tetragonal KInTe2 (I-4m2, tetragonal); r²SCANh; calculated band gap: 1.44 eV
rhombohedral Ga2Al2P3Sb (R3m, rhombohedral); r²SCANh; calculated band gap: 0.96 eV
orthorhombic AsNO (I212121, orthorhombic); revTPSS; calculated band gap: 2.54 eV
tetragonal LaMnFeSi2 (I-4m2, tetragonal); HSE03; calculated band gap: 0.00 eV
trigonal MnHgSeTe (P3m1, trigonal); TASK (remark: not the ground state; doubtful: so small a gap may close between the k-points); calculated band gap: 0.06 eV
rhombohedral LuZnPO (R-3m, rhombohedral), -2.4% uniaxial strain along [1-100]; HSE06; calculated band gap: 1.59 eV
orthorhombic CoPt3O6 (Cmmm, orthorhombic); r2SCAN (remark: not the ground state); calculated band gap: 0.39 eV
CdInBiTe (R3m); SCAN+rVV10; calculated band gap: 0.00 eV
monoclinic Ba2LaTaO6 (C2/m, monoclinic), -1% biaxial strain in the (001) plane; MN12-SX; calculated band gap: 5.19 eV
orthorhombic La6Cu3Ni (Amm2, orthorhombic); HSE12s+SOC; calculated band gap: 0.00 eV
YAlCl6 (C2); DD-r²SCANH+SOC; calculated band gap: 7.95 eV
rock-salt YN; optB86b-vdW; calculated band gap: 0.18 eV; vs measured: band gap = 1.5 eV
stannite-type Cu2CdSiTe4, +1.5% biaxial strain in the (001) plane; B3LYP+SOC; calculated band gap: 1.05 eV
beta-Ga2O3; PBEsol; calculated band gap: 2.22 eV; vs measured: band gap = 4.9 eV (bulk)
tetragonal Sr2GeO4 (I4/mmm, tetragonal), +2% biaxial strain in the (001) plane; RS-DDH; calculated band gap: 5.26 eV
trigonal ScInAlN3 (P3m1, trigonal); PBEsol; calculated band gap: 1.61 eV
CdI2-type GeI2 (P-3m1), +1.5% biaxial strain in the (0001) plane, other dimensions held; HISS; calculated band gap: 2.84 eV; vs measured: unstrained GeI2 (P-3m1): band gap = 2.59 eV (optical measurement)
Sc3SeS2 (Cmcm); r²SCAN-L; calculated band gap: 0.00 eV
tetragonal Fe2RuZn3 (P4/mmm, tetragonal), on the lattice of Fe2RuAl3; HSEsol (remark: doubtful: it relaxed to a cell whose proportions differ from the given one's by over 8%); calculated band gap: 0.00 eV
monoclinic HfS3 (P21/m, monoclinic); rev-vdW-DF2; calculated band gap: 1.08 eV; vs measured: optical gap = 2.8 eV (ZrSe3 type, optical absorption)
orthorhombic Cd2GaPN4 (Pmn21, orthorhombic), on the lattice of Cd2InPN4; HSE06; calculated band gap: 1.68 eV
Y2AgSi (Fm-3m); MS-PBEl; calculated band gap: 0.00 eV
monoclinic Ti2TaNbCu8 (C2/m, monoclinic), +2% biaxial strain in the (010) plane, other dimensions held; r2SCAN; calculated band gap: 0.00 eV
tetragonal BaCaSbF (P4/nmm, tetragonal), on the lattice of BaCaAsF; DD-PBE0; calculated band gap: 1.93 eV